{"formula": "cubic Ir₇Fe", "sg": "Fm3̄m, no. 225", "xc": "SevenNet-l3i5 (machine-learned potential)", "remark": "not the ground state", "lowest optical phonon at the zone centre (negative if imaginary) [cm⁻¹]": 67.10}
{"formula": "tetragonal PtRhHfSi", "sg": "I4̄m2, no. 119", "xc": "vdW-DF3-opt1", "density of states within about 0.2 eV of the Fermi level [states/eV per atom]": 0.620, "mean Fermi velocity [10⁵ m/s]": 3.484}
{"formula": "cubic In (indium)", "sg": "Pm3̄n, no. 223", "xc": "rSCAN", "density of states within about 0.2 eV of the Fermi level [states/eV per atom]": 0.458}
{"formula": "monoclinic NbTaO₂Br₄I₂", "sg": "Cm, no. 8", "xc": "HSE06+D3(BJ)", "remark": "doubtful", "electron effective mass [electron masses]": 1.18}
{"formula": "orthorhombic ZnMg₂O₃", "sg": "Immm, no. 71", "case": "at 4 GPa", "xc": "PET-OMat-S (machine-learned potential)", "mean lattice thermal conductivity at 300 K [W/(m K)]": 16.34, "mean lattice thermal conductivity at 300 K with a single isotope of each element [W/(m K)]": 16.74}
{"formula": "zinc-blende SiGe", "case": "biaxial ε_∥ = +1%, (110) plane", "measured": "Si0.5Ge0.5 (alloy, amorphous): optical gap 1.45 eV (film, hydrogenated a-Si,Ge:H, about 50 at.% Ge, glow discharge, Tauc plot)", "xc": "AM05", "calculated band gap [eV]": 0.56}
{"formula": "Ba2SrRuO6", "sg": "I4/m", "xc": "PBEsol+DMFT", "remark": "not the ground state", "largest lasting moment of a d shell in the paramagnet [μB]": 1.422, "largest instantaneous moment of a d shell [μB]": 2.088, "mass enhancement of the quasiparticles": 2.261}
{"formula": "tetragonal GaYN₂", "sg": "P4̄m2, no. 115", "case": "+1% uniaxial deformation along [100]", "xc": "CAM-B3LYP", "calculated band gap [eV]": 4.56}
{"formula": "GeSi6C", "sg": "P-42m", "case": "on the lattice of SnSi6C", "xc": "r²SCAN", "calculated band gap [eV]": 0.00}
{"formula": "tetragonal AuPt₅", "sg": "P4/mmm, no. 123", "xc": "HSE06", "density of states within about 0.2 eV of the Fermi level [states/eV per atom]": 1.059}
{"formula": "trigonal AlGa₂PSb₂", "sg": "P3m1, no. 156", "case": "+2% (101̄0) biaxial strain, out-of-plane dimension fixed", "xc": "PET-OMat-S (machine-learned potential)", "lowest optical phonon at the zone centre (negative if imaginary) [cm⁻¹]": 44.90}
{"formula": "half-Heusler PdYSb", "sg": "F4̄3m, no. 216", "case": "biaxial ε_∥ = -1.2%, (001) plane", "xc": "B3LYP", "calculated band gap [eV]": 0.88}
{"formula": "CsRb2AuC4N4", "sg": "Cc", "xc": "PET-MAD-S 1.6 (machine-learned potential)", "transverse speed of sound in a polycrystal [km/s]": 1.156, "elastic Debye temperature [K]": 135.2}
{"formula": "tetragonal CoNbTi₄", "sg": "P4/mmm, no. 123", "xc": "HSE06", "bulk modulus [GPa]": 136}
{"formula": "rhombohedral BiIn₂AgI₆", "sg": "R3, no. 146", "xc": "HSE06", "formation energy [eV per atom]": -0.54}
{"formula": "rhombohedral Al₂In₃N₄As", "sg": "R3m, no. 160", "xc": "r²SCAN", "remark": "without LO-TO splitting", "highest zone-center phonon [cm⁻¹]": 726}
{"formula": "antiperovskite AuCa₃N", "case": "-2.4% uniaxial deformation along [001]", "xc": "PBEsol", "lowest optical phonon at the zone centre (negative if imaginary) [cm⁻¹]": 72.98}
{"formula": "orthorhombic InCuSTe", "sg": "I2₁2₁2₁, no. 24", "xc": "MACE-MPA-0+D3(BJ) (machine-learned potential)", "bulk modulus [GPa]": 57}
{"formula": "tetragonal NbZrSb", "sg": "I4/mmm, no. 139", "case": "+2% (100) biaxial strain, out-of-plane dimension fixed", "xc": "PBEsol", "remark": "without LO-TO splitting", "highest zone-center phonon [cm⁻¹]": 229}
{"formula": "rhombohedral In₂LaNaCl₆", "sg": "R3, no. 146", "xc": "PET-MAD-S 1.6 (machine-learned potential)", "formation energy [eV per atom]": -1.88}
{"formula": "orthorhombic Mn₂SiSe₄", "sg": "Cmmm, no. 65", "xc": "optB86b-vdW", "magnetic moment [μB per atom]": 0.00}
{"formula": "trigonal Ag₂TeF₆", "sg": "P3̄1m, no. 162", "xc": "SevenNet-l3i5+D3(BJ) (machine-learned potential)", "remark": "doubtful: the cell is unstable against strain in DFT", "elastic constant C44 [GPa]": 11.06, "Poisson's ratio (Hill average)": 0.457, "longitudinal speed of sound in a polycrystal [km/s]": 3.091, "transverse speed of sound in a polycrystal [km/s]": 0.868, "elastic Debye temperature [K]": 115.6}
{"formula": "orthorhombic PtK₂S₂", "sg": "Immm, no. 71", "measured": "volume 23.82 Å³/atom (diffraction)", "xc": "WC", "volume [Å³ per atom]": 23.8}
{"formula": "Ga4Al4TeSe7", "sg": "P3m1", "xc": "optPBE-vdW", "hole mass (harmonic mean over directions) [m_e]": 0.288}